Computed values

The (110) face of orthorhombic tridymite (SiO2) in C2221 (13.1 Å film) was studied in DFT (PBE), where its calculated minimum direct energy gap equals 2.036 eV. Measurements on bulk SiO2 (P42/mnm) find an optical gap of 8.75 eV (single crystal, 290 K, optical absorption threshold).

Within AM05, the (11-20) CdAs2O6 surface in P-31m (4.9 Å film) is found to have an ionization energy of 7.43 eV.

A neutral Ge vacancy in GeSiN2O in Cm (30-atom cell, from the pure elements) was studied in r2SCAN+rVV10 (remark: doubtful: it includes the strain energy of another functional's geometry), where its formation enthalpy equals 10.10 eV.

Within DFT (PBEsol), tetragonal Pt3Al in P4/mbm is found to have an electronic DOS in a window of about ±0.4 eV centered on the Fermi energy of 0.527 states/eV per atom.

Within DFT (r2SCAN), ordered Hf0.5Zr0.5O2 in Pc is found to have a cell length a of 5.125 angstrom, a lattice parameter b of 5.194 angstrom and a c-axis lattice parameter of 5.299 angstrom.

the (100) ordered AlP0.6Sb0.4 surface in I-4m2 (4.1 Å film) was studied in HSE06+D3(BJ), where its conduction band minimum below the vacuum level equals 3.49 eV.

Within DFT (PBEsol), the (110) diamond cubic Sn surface (9.3 Å film, hydrogen-capped) is found to have a film thickness t between the outermost non-hydrogen atom centers of 6.816 angstrom and a d_min (non-H atoms only) of 2.804 angstrom.

Within DFT (PBEsol), TiAu2 in I4/mmm is found to have a volume per atom of 16.4 A^3/atom. As measured, it has a volume of 16.74 Å³/atom (diffraction).